r2SCAN meta-GGA gives C4HfMoNb2 (#12) (-0.75% [001] uniaxial strain) an electronic DOS in a window of about ±0.2 eV centered on the Fermi energy of 0.412 states/eV per atom, a strain energy of 0.849 meV atom⁻¹ and a uniaxial tensile stress (negative in compression) of -3.151 GPa.
DFT (PBEsol) gives tungsten carbide (#141) an electronic DOS in a window of about ±0.2 eV centered on the Fermi energy of 0.474 states/eV per atom.
PBEsol+SOC predicts that NiPd3 (#65) (with the lattice vectors of PtPd3) has an electronic DOS in a window of about ±0.2 eV centered on the Fermi energy of 1.810 states/eV per atom, a maximum atom-resolved spin moment of 0.915 μ_B and a largest magnitude of the atomic orbital moment μL of 0.106 μ_B.
HSE06 hybrid DFT predicts that STe5Y4 (#12) (with the lattice vectors of Sc4STe5) has an electronic DOS in a window of about ±0.2 eV centered on the Fermi energy of 0.120 states/eV per atom.
HSE06 hybrid DFT gives Hg2Pb2SeTe3 (#166) an electronic DOS in a window of about ±0.2 eV centered on the Fermi energy of 0.156 states/eV per atom.
v2-sregTM gives Mn2Pu (#227) an electronic DOS in a window of about ±0.2 eV centered on the Fermi energy of 2.491 states/eV per atom.
r²SCAN-L predicts that Ti2Co4IrPt (P4/mmm) has an electronic DOS in a window of about ±0.2 eV centered on the Fermi energy of 0.949 states/eV per atom.
DFT (PBEsol) predicts that A15 Mo3Pt (biaxially strained by +2% in the (001) plane) has an electronic DOS in a window of about ±0.2 eV centered on the Fermi energy of 1.061 states/eV per atom, a strain energy of 20.12 meV atom⁻¹ and an average in-plane stress (σxx + σyy)/2 (tensile > 0) of 10.46 GPa.
r2SCAN meta-GGA gives MgPd3 (Pmmn) (at 6 GPa) an electronic DOS in a window of about ±0.2 eV centered on the Fermi energy of 0.652 states/eV per atom.
DFT (PBEsol) gives cubic perovskite SrFeO3 (Pm-3m) (+2% biaxial strain in the (001) plane) an electronic DOS in a window of about ±0.2 eV centered on the Fermi energy of 0.229 states/eV per atom, a DOS spin polarization near EF of -28.87 %, a maximum atom-resolved spin moment of 2.799 μ_B, a strain energy of 8.363 meV atom⁻¹ and an average in-plane stress (σxx + σyy)/2 (tensile > 0) of 6.143 GPa. In the lab, SrFeO3 (Pm-3m) shows an ordered moment of 2.96 μB (for Fe, at 2 K, by neutron diffraction, on a single crystal).
r2SCAN meta-GGA gives hexagonal close-packed platinum an electronic DOS in a window of about ±0.2 eV centered on the Fermi energy of 1.610 states/eV per atom.
LAK gives CuSr (#194) an electronic DOS in a window of about ±0.2 eV centered on the Fermi energy of 0.552 states/eV per atom.
BEEF-vdW gives Br6CaCr (#148) an electronic DOS in a window of about ±0.2 eV centered on the Fermi energy of 0.703 states/eV per atom, a DOS spin polarization near EF of 87.95 % and a maximum atom-resolved spin moment of 2.731 μ_B.
r2SCAN meta-GGA gives FeNi2Ta (#123) an electronic DOS in a window of about ±0.2 eV centered on the Fermi energy of 0.505 states/eV per atom, an average Fermi velocity of 2.490 10⁵ m/s, a DOS spin polarization near EF of -91.26 %, a maximum atom-resolved spin moment of 1.519 μ_B and a total-energy difference E − E_Amm2 of 14.49 meV atom⁻¹.
DFT (PBEsol) predicts that SSn3 (#25) (remark: doubtful) has an electronic DOS in a window of about ±0.2 eV centered on the Fermi energy of 0.399 states/eV per atom and an average Fermi velocity of 6.972 10⁵ m/s.
HSE12 predicts that AlFe6Ir (#166) has an electronic DOS in a window of about ±0.2 eV centered on the Fermi energy of 0.260 states/eV per atom, a DOS spin polarization near EF of -9.41 % and a maximum atom-resolved spin moment of 3.391 μ_B.